stannite-type CZTSe by optB88-vdW → formation energy -0.39 eV/atom [lab value: Cu2ZnSnSe4 (I-4): formation enthalpy -391.91 kJ/mol, or -0.50773 eV/atom (298 K, calorimetry from elements)]
strontium hafnate in Pnma, on the r2SCAN structure by HLE17 → calculated least direct gap 4.69 eV [lab value: SrHfO3 (Pnma): band gap 6.1 eV (film, spectroscopic ellipsometry)]
double perovskite barium yttrium tantalate in Fm-3m by B3LYP → calculated band gap 5.30 eV [lab value: band gap 4.6 eV (powder, diffuse reflectance)]
chalcopyrite AgGaSe2 in I-42d by r2SCAN → elastic constant C33 66.7 GPa, elastic constant C44 20.6 GPa, elastic constant C66 27.0 GPa [lab value: C33 70.7 GPa (inelastic neutron scattering), C44 21.2 GPa (inelastic neutron scattering), C66 24.7 GPa (inelastic neutron scattering)]
LiClO4 in Pnma by PBEsol → calculated least direct gap 6.05 eV
Au2 Ti1 in I4/mmm by LAK → lattice constant a 3.484 Å, lattice constant c 8.810 Å [lab value: a = 3.419 Å]
fluorite TbO2 in Fm-3m, 4f electrons in the valence by r2SCAN0 → spin moment of Tb 6.71 μB [lab value: ordered moment 6.25 μB (for Tb)]
europium titanate in Pm-3m by BEEF-vdW → bulk modulus 171 GPa [lab value: bulk modulus 180.9 GPa (cubic perovskite, powder, 300 K, high-pressure x-ray diffraction)]